formula & symmetry & theory & result & observed \\
\hline
PdSb₂ & Fm3̄m, cubic & SevenNet-l3i5 (machine-learned potential) & volume 24.5 Å³/atom & PdSb2 (Pa-3): volume 22.45 Å³/atom (diffraction) \\
In8P4As3Sb & P3m1 & PET-MAD-S 1.6+D3(BJ) (machine-learned potential) & shear modulus (Hill average) 26.33 GPa; Young's modulus (Hill average) 68.96 GPa; elastic constant C11 96.44 GPa; elastic constant C12 45.71 GPa; elastic constant C13 34.84 GPa; elastic constant C33 119.0 GPa & - \\